Crystal, Space group, Case, Method, Volume per atom [Å3/atom], measured
orthorhombic Cu1 Nd2 Pt1, Amm2, -, r2SCAN, 24.1, -
hexagonal Bi1 F1 Te1, P6_3mc, -, PET-MAD-S 1.6 (machine-learned potential), 28.0, -
cubic Hf2 Ta1 Zr1, Fm-3m, -, PET-OMAD-S (machine-learned potential), 20.3, -
monoclinic La1 Se4 Y1, C2/m, -, PBEsol, 27.5, -
tetragonal C1 Hf2 N3 Nb2, P4/mmm, -, r2SCAN, 11.3, -
Cs2PbF6, P-3m1, at 3 GPa, PET-MAD-S 1.6 (machine-learned potential), 18.1, -
tetragonal Au2 Nb3, I4/mmm, +2.4% isotropic strain within the (001) plane, MACE-MPA-0 (machine-learned potential), 18.3, unstrained Au2 Nb3 (I4/mmm): volume 17.34 Å³/atom (diffraction)
V2Sn, I4/mmm, +1% biaxial strain in the (100) plane, r²SCAN+SOC, 15.8, -